{"formula": "TlPbIn9Hf3(BO3)14", "sg": "R3", "xc": "r²SCAN", "average volume per atom [A^3/atom]": 11}
{"formula": "Cs2AcF5", "sg": "Pnma", "xc": "r²SCAN", "average volume per atom [A^3/atom]": 23}
{"formula": "HfSiTe", "sg": "P4/nmm", "xc": "r2SCAN+D4", "average volume per atom [A^3/atom]": 22, "experiment": "volume 21.84 Å³/atom (diffraction)"}
{"formula": "Ag7CdMnIn7Te12Se4", "sg": "P1", "xc": "r2SCAN+rVV10", "average volume per atom [A^3/atom]": 32}
{"formula": "LaSeF", "sg": "P63/mmc", "xc": "HSE", "average volume per atom [A^3/atom]": 21}
{"formula": "ordered K0.5Li0.5NbO2", "sg": "R-3m", "xc": "r²SCAN", "average volume per atom [A^3/atom]": 11}
{"formula": "TlCuZn14S16", "sg": "Cm", "xc": "r2SCANh", "average volume per atom [A^3/atom]": 20}
{"formula": "K2S3O10", "sg": "P-1", "xc": "r2SCAN+rVV10", "average volume per atom [A^3/atom]": 15}
{"formula": "GeSiB5", "sg": "Cm", "xc": "r²SCAN", "average volume per atom [A^3/atom]": 11}
{"formula": "ZnInGeN3", "sg": "P21", "xc": "r²SCAN", "average volume per atom [A^3/atom]": 13}
{"formula": "MgPt", "sg": "P63/mmc", "xc": "r²SCAN", "average volume per atom [A^3/atom]": 17}
{"formula": "CsTa9W4GaBi4", "sg": "Pmma", "xc": "r²SCAN", "average volume per atom [A^3/atom]": 23}